Calculated properties

Ti₂PdAgAl₂ [P6̄m2, #187] was studied in SCAN+rVV10, where its cell volume per atom equals 15.5 Å3/atom.
Within TM, Mg₂ZnCu₂O₅ [Imm2, #44] (remark: doubtful: the cell isn't fully relaxed) is found to have a cell volume per atom of 11.7 Å3/atom.
As measured, Sr2CaWO6 (P21/c) has a volume of 13.84 Å³/atom (293 K, diffraction). Sr₂CaWO₆ [C2/m, #12] was studied in r²SCAN-L, where its cell volume per atom equals 14.0 Å3/atom.
Within PBEsol, LiSnP [P6₃mc, #186] is found to have a cell volume per atom of 19.8 Å3/atom.
Within PET-OMat-S (machine-learned potential), CdB₂PbO₆ [R3̄, #148] (ε_biax = -1.2% in the (101̄0) plane) is found to have a cell volume per atom of 11.7 Å3/atom.
Within r²SCAN, KNa₂LaI₆ [R3, #146] (ε_biax = +1% in the (0001) plane) is found to have a cell volume per atom of 44.0 Å3/atom.
Within PET-OMAD-S (machine-learned potential), LuIn₂Al [P4/mmm, #123] is found to have a cell volume per atom of 21.6 Å3/atom.
Experiment gives CoSi2 (Fm-3m) a volume of 12.87 Å³/atom (diffraction). Within SevenNet-l3i5 (machine-learned potential), CoSi2 [I4/mcm] is found to have a cell volume per atom of 12.2 Å3/atom.
Within LDA, InTiGa₂ [P4/mmm, #123] is found to have a cell volume per atom of 16.6 Å3/atom.
RuAl₇ [P1̄, #2] was studied in PBEsol, where its cell volume per atom equals 15.1 Å3/atom.
Ga₂TeS [R3m, #160] was studied in rev-vdW-DF2, where its cell volume per atom equals 26.4 Å3/atom.
Within MACE-MPA-0 (machine-learned potential), YPdAl₅ [P4/mmm, #123] is found to have a cell volume per atom of 18.4 Å3/atom.
Measurements on SiS2 (I-42d) find a volume of 21.34 Å³/atom (diffraction). SiS₂ [I4/mcm, #140] was studied in r²SCAN, where its cell volume per atom equals 18.2 Å3/atom.
TaWSe₃S [Pm, #6] was studied in rVV10, where its cell volume per atom equals 21.3 Å3/atom.
NiSn₂ [Fm3̄m, #225] was studied in OFR2, where its cell volume per atom equals 19.8 Å3/atom.
CsKH₂I₄ [I422, #97] was studied in r²SCAN+SOC, where its cell volume per atom equals 39.5 Å3/atom.
Within PBEsol, MnIn [P6/mmm, #191] (-2% [112̄0] uniaxial strain) is found to have a cell volume per atom of 18.7 Å3/atom.
Within PET-MAD-S 1.6 (machine-learned potential), LaTeF [R3̄m, #166] is found to have a cell volume per atom of 28.6 Å3/atom.
MgZn₃S₂Se₂ [R3m, #160] was studied in HSE06, where its cell volume per atom equals 22.2 Å3/atom.
Within PBEsol, Mg₂ZnO₃ [I4/mmm, #139] (+2.4% [110] uniaxial strain) is found to have a cell volume per atom of 9.6 Å3/atom.
Within r²SCAN, PbCdSnS₃ [P3m1, #156] (ε_biax = -1.5% in the (0001) plane) is found to have a cell volume per atom of 23.4 Å3/atom.
MgHgTe₂ [P4̄m2, #115] was studied in PBEsol, where its cell volume per atom equals 33.9 Å3/atom.
SrSiF [R3̄m, #166] was studied in r²SCAN, where its cell volume per atom equals 20.1 Å3/atom.
Sn₂Pt₂S₆TeSe [Cm, #8] was studied in BEEF-vdW, where its cell volume per atom equals 24.9 Å3/atom.
Y₂SiMoO₈ [I4̄, #82] (ε_biax = +1.2% in the (001) plane) was studied in r²SCAN+D3(BJ)-ATM, where its cell volume per atom equals 11.7 Å3/atom.
Ga₂B₂NAs₃ [Cm, #8] was studied in r²SCAN, where its cell volume per atom equals 15.3 Å3/atom.
TiPTe [Immm, #71] was studied in HSE06, where its cell volume per atom equals 18.4 Å3/atom.
As measured, Si (Ia-3) at ambient pressure has a volume of 18.26 Å³/atom (diffraction). BC8 Si (under an applied pressure of 3 GPa) was studied in MS0, where its cell volume per atom equals 17.7 Å3/atom.
Within PET-OMAD-S+D3(BJ) (machine-learned potential), HfSiC₂ [P3m1, #156] is found to have a cell volume per atom of 12.8 Å3/atom.
Within r²SCAN, MoGeAs [P3₂12, #153] is found to have a cell volume per atom of 15.6 Å3/atom.
Within r²SCAN, Zr₂Ag₃ [P4/nmm, #129] (ε_biax = +2% in the (100) plane) is found to have a cell volume per atom of 19.5 Å3/atom.
Within PBEsol, Al₄GaN₅ [Immm, #71] is found to have a cell volume per atom of 8.5 Å3/atom.